DFT results

* cubic Co7Ge6V4 (No. 229), same cell size and shape as Ti4Co7Ge6: PBE density of states N(E) averaged over approximately EF ± 0.4 eV 1.046 states/eV per atom, spin polarization around the Fermi energy 38.51 %, maximum local spin moment 0.852 μB
* monoclinic InS (No. 12), (010) in-plane biaxial strain of +3%, no out-of-plane cell relaxation: CHGNet 0.3.0+D3(BJ) (machine-learned potential) (remark: doubtful: it relaxed to a cell whose proportions differ from the given one's by over 8%) lowest optical phonon frequency at Γ (imaginary shown as negative) 25.22 cm-1
* cubic CHf4N3 (No. 221): MACE-MPA-0 (machine-learned potential) ΔHf -1.67 eV/atom
* hexagonal HfMoN2 (No. 187): PBEsol mean atomic volume 10.7 A^3/atom
* orthorhombic O2Te (No. 19): SevenNet-0 (machine-learned potential) mean atomic volume 16.9 A^3/atom; vs measured: volume = 15.23 Å³/atom (diffraction)
* Hf4W2BN (P-3m1): PBEsol (remark: doubtful: it includes the strain energy of another functional's geometry) ΔHf -0.38 eV/atom
* tetragonal AuCdSb (No. 129): r2SCAN density of states N(E) averaged over approximately EF ± 0.4 eV 0.289 states/eV per atom
* hexagonal MoS4Ta (No. 187), (0001) biaxial strain, ε = +2%: revPBE density of states N(E) averaged over approximately EF ± 0.2 eV 0.399 states/eV per atom
* MnSiO4 (P213): r2SCAN maximum local spin moment 2.980 μB
* 1T-RhTe2 (No. 164): LDA (remark: without LO-TO splitting) highest Γ-point phonon frequency 203 cm-1
* orthorhombic AlAsIn3Sb3 (No. 25): PBE ΔHf -0.15 eV/atom
* monoclinic N6Sc5Y (No. 12): PET-OMat-S (machine-learned potential) lowest optical phonon frequency at Γ (imaginary shown as negative) 154.8 cm-1